CoSe (P4/nmm): calculated and measured properties

Lattice constant a. Calculations give 3.581 Å with PBE+D3(BJ). In the lab it is 3.716 Å (3 K, neutron powder diffraction) and 3.717 Å (298 K, powder X-ray diffraction).

Lattice constant c. Calculations give 5.272 Å with PBE+D3(BJ). In the lab it is 5.275 Å (3 K, neutron powder diffraction) and 5.33 Å (298 K, powder X-ray diffraction).